DFT results

compound	symmetry	system	functional	remark	result	lab value
Zr3Sn	Cmcm, no. 63	in the unit cell of Ti3Sn	PET-OMat-S (machine-learned potential)	without LO-TO splitting	highest zone-center phonon frequency 278 cm-1	-
Ca2Ge (dicalcium germanide)	Fm-3m, no. 225	-0.75% (001) biaxial strain	DFT (PBEsol)	-	volume 30 Å³/atom	unstrained Ca2Ge (P63mc): volume = 31.39 Å³/atom (diffraction)
Ra2SrS3	Immm	-	DFT (PBEsol)	-	elastic Debye temperature 223.9 K	-
1T-palladium diselenide	-	-1% axial strain in the [0001] direction	HSE06 hybrid DFT	-	lowest optical phonon at the zone centre (negative if imaginary) 145.7 cm⁻¹	-
VS2	R-3m	-1.6% biaxial strain in the (0001) plane	r²SCAN+rVV10	-	density of states within about 0.2 eV of the Fermi level 0.673 states/eV per atom; mean Fermi velocity 3.344 10⁵ m/s	-
Ga2SiS	I-42d, no. 122	-	HSE06 hybrid DFT	-	calculated smallest direct gap 2.269 eV	-
4H-zinc sulphide	-	+3.6% equibiaxial strain in (0001), other strain components zero	mBEEF	-	calculated smallest direct gap 2.739 eV	unstrained ZnS (4H, P63mc): band gap = 3.85 eV
Li2ZnSiS2Te2	C2, no. 5	-	HSE06 hybrid DFT	-	mean distance from the Li site to its 4 nearest neighbours 2.573 Å	-
TaRhPb	F-43m, no. 216	in the unit cell of TaRhSn	GW (G₀W₀@HSE06)	-	calculated band gap 1.4 eV	-
CrPd2Zn	Fmmm	-	DFT (PBEsol)	-	density 9.831 g/cm³; mean distance to the nearest neighbour 2.660 Å; lattice constant a 5.601 Å; lattice constant b 5.617 Å; lattice constant c 7.092 Å; mean distance from the Cr site to its 12 nearest neighbours 2.708 Å	-
Na3Li2InO4	C2, no. 5	-	HSE06 hybrid DFT	doubtful: the cell and its end members may not have kept one structure	energy of mixing from Li5InO4 and Na5InO4 in the C2/m structure 58.44 meV/atom	-
AgCuZnSnSe4	I-4, no. 82	-	TASK	-	calculated smallest direct gap 0.473 eV	AgCuZnSnSe4 (alloy, I-4): band gap = 1.12 eV (film)
WRu3Al2	P4/mmm	-	PBEsol+DMFT	-	largest lasting moment of a d shell in the paramagnet 0.062 μB; largest instantaneous moment of a d shell 1.480 μB; mass enhancement of the quasiparticles 1.087	-
LaRhP	I4_1md, no. 109	-	HSE06 hybrid DFT	without LO-TO splitting	highest zone-center phonon frequency 322 cm-1	-
K3InBr4	I4/mmm, no. 139	+3.6% equibiaxial strain in (001), other strain components zero	DFT (PBEsol)	-	lowest optical phonon at the zone centre (negative if imaginary) -29.21 cm⁻¹; mean electronic relative permittivity 3.309; long-wavelength refractive index (mean over directions) 1.819	-
Na2Hf3ZrN6	Cm	-	optB88-vdW	doubtful	mean electron effective mass 0.74 m_e	-